Simulation summary

| Formula | Symmetry | Case | Functional | Remark | Result | experiment |
|---|---|---|---|---|---|---|
| dhcp Al | P63/mmc | +2% biaxial strain in the (0001) plane | MEAM (force field) | - | frequency of the lowest Γ-point optical mode (negative values denote imaginary frequencies) 97.06 1/cm | - |
| cubic SrHfO3 | Pm-3m | - | GGA-PBEsol | - | bulk modulus B<sub>0</sub> 173 GPa | - |
| ordered In<sub>0.5</sub>Ga<sub>0.5</sub>Sb | Ima2, #46 | - | PET-OMAD-S+D3(BJ) (machine-learned potential) | - | formation energy from the elements 0.0 eV atom⁻¹ | - |
| GeSi3O8 | P2/m | - | GGA-PBEsol | - | direction-averaged hole mass m<sub>h</sub> (harmonic mean) 1.255 m₀ | - |
| FeNi<sub>3</sub> | R-3m, #166 | biaxially strained by -2% in the (0001) plane | GGA-PBE | - | net magnetic moment μ 1.0 Bohr magnetons per atom | unstrained FeNi3 (Pm-3m): saturation moment per atom 1.183 μB (magnetic induction) |
| As<sub>2</sub>GaIn<sub>3</sub>P<sub>2</sub> | Cm, #8 | biaxially strained by -2% in the (001) plane | GGA-PBE | - | strain-induced change in total energy 6.655 meV/atom; mean in-plane stress σ<sub>∥</sub> (positive = tensile) -2.050 GPa | - |
| moissanite-6H (CSi) | - | - | HSE06@PBE | - | theoretical band gap E<sub>g</sub> 3.0 eV | band gap 3.0 eV (6H, indirect) |
| marcasite-type P<sub>2</sub>Ru | Pnnm, #58 | uniaxial strain ∥ [100]: +2% | r²SCAN | - | direction-averaged hole mass m<sub>h</sub> (harmonic mean) 0.263 m₀; strain-induced change in total energy 6.183 meV/atom; σ (uniaxial, tension positive) 6.868 GPa | - |
| W2Se3S | R3m | - | LDA | doubtful: it includes the strain energy of another functional's geometry | formation energy from the elements -0.7 eV atom⁻¹ | - |
| ordered Sc<sub>0.5</sub>In<sub>0.5</sub>N | R-3m, #166 | biaxially strained by +3% in the (11-20) plane | r²SCAN | - | theoretical minimum direct band gap 2.402 eV | - |
| tetragonal HfO<sub>2</sub> | - | biaxially strained by -0.8% in the (001) plane | PBE0@PBE | - | theoretical minimum direct band gap 7.333 eV | unstrained HfO2 (monoclinic, P21/c): smallest direct gap 5.61 eV (powder, 300 K, diffuse reflectance) |
| Ba3HfZr2O9 | Cmmm | - | PET-OMAD-S (machine-learned potential) | - | volume 15 Å3/atom | - |
| LuRbSe<sub>2</sub> | R-3m, #166 | under +4.5% shear between [11-20] and [1-100] | PW91 | - | theoretical band gap E<sub>g</sub> 1.9 eV | - |
| BaO<sub>6</sub>SrTi<sub>2</sub> | P4mm, #99 | - | MACE-MPA-0+D3(BJ) (machine-learned potential) | - | volume 13 Å3/atom | - |
| ordered RuGe<sub>0.25</sub>Si<sub>0.75</sub> | R3, #146 | - | PET-OMat-S (machine-learned potential) | - | bulk modulus B<sub>0</sub> 186 GPa | - |
| α-quartz O<sub>2</sub>Si | P3<sub>1</sub>21, #152 | biaxially strained by -3% in the (0001) plane | HSE06@PBE | - | theoretical minimum direct band gap 8.098 eV | unstrained O2Si (P42/mnm): optical gap 8.75 eV (single crystal, 290 K, optical absorption threshold) |
| Sb<sub>2</sub>SeTe<sub>2</sub> | R3m, #160 | - | LDA | doubtful: it includes the strain energy of another functional's geometry | formation energy from the elements -0.1 eV atom⁻¹ | - |
| wurtzite InP | - | - | GGA-PBE | - | volume 26 Å3/atom | InP (F-43m): volume 25.03 Å³/atom (diffraction) |
| AgLiSe | P4/nmm, #129 | - | GGA-PBE | - | volume 18 Å3/atom | - |
| wurtzite GaN | P63mc | +0.5% uniaxial strain along [11-20] | GGA-PBEsol | - | volume 11 Å3/atom | unstrained GaN (P63mc): volume 11.52 Å³/atom (diffraction) |
| As<sub>4</sub>Ga<sub>4</sub>InSb | R3m, #160 | - | GGA-PBEsol | - | volume 25 Å3/atom | - |
| AlMoRu<sub>2</sub> | Fm-3m, #225 | - | r²SCAN | - | N(E) within ~0.2 eV of E<sub>F</sub> 0.926 states/eV per atom; mean Fermi speed 2.523 10⁵ m/s; isotropic shear modulus μ (Hill approximation) 95.08 GPa; E<sub>Hill</sub> 254.7 GPa; elastic constant C<sub>11</sub> 353.0 GPa; elastic constant C<sub>12</sub> 219.7 GPa | - |
| BaO<sub>6</sub>Sc<sub>2</sub>Sn | R32, #155 | - | GGA-PBE | - | volume 14 Å3/atom | - |
| WTiS2Se2 | P3m1 | - | rSCAN | doubtful | N(E) within ~0.2 eV of E<sub>F</sub> 0.142 states/eV per atom | - |
| Na<sub>2</sub>NbO<sub>6</sub>Ta | Pm, #6 | - | GGA-PBEsol | - | formation energy from the elements -2.6 eV atom⁻¹ | - |
| GeN<sub>2</sub>OSi | P2<sub>1</sub>, #4 | biaxially strained by +0.75% in the (100) plane | GGA-PBE | doubtful | direction-averaged hole mass m<sub>h</sub> (harmonic mean) 6.914 m₀ | - |
| CaFeO<sub>2</sub> | P4/mmm, #123 | - | RPBE | - | N(E) within ~0.2 eV of E<sub>F</sub> 0.444 states/eV per atom; mean Fermi speed 3.412 10⁵ m/s; spin polarization near E<sub>F</sub> -67.25 %; highest spin moment of any atom 2.773 μB | - |
| C<sub>3</sub>GeSi<sub>4</sub> | Pmm2, #25 | P = 4 GPa | rev-vdW-DF2 | - | d<sub>max</sub> from Si to its first coordination shell 2.425 Å; volume change -4.960 % | - |
| Pb2TiSnO6 | Fm-3m | +2% uniaxial strain along [110], other dimensions held | GGA-PBE | - | theoretical band gap E<sub>g</sub> 2.5 eV | - |
| Cd<sub>3</sub>SeTe<sub>2</sub> | P3m1, #156 | P = 3 GPa | LDA | - | a 4.373 Å; c 10.69 Å; theoretical density 6.297 g/cm^3; mean nearest-neighbour distance 2.648 Å; smallest first-neighbour distance of tellurium 2.710 Å; d<sub>max</sub> from Te to its first coordination shell 2.736 Å | - |
| ordered Sc<sub>0.75</sub>In<sub>0.25</sub>N | C2/m, #12 | 38% unlike-species pairs, C2/m ordering | r²SCAN | - | theoretical density 5.386 g/cm^3; mean nearest-neighbour distance 2.229 Å; a 10.18 Å; lattice parameter b 4.549 Å; c 9.118 Å; conventional-cell β 116.7 degrees | - |
| AlBa<sub>2</sub>O<sub>6</sub>Ta | Fm-3m, #225 | starting from the C2/m structure | RPBE | - | isotropic shear modulus μ (Hill approximation) 93.50 GPa; E<sub>Hill</sub> 231.9 GPa; elastic constant C<sub>11</sub> 228.1 GPa; elastic constant C<sub>12</sub> 108.8 GPa; elastic constant C<sub>44</sub> 126.4 GPa | - |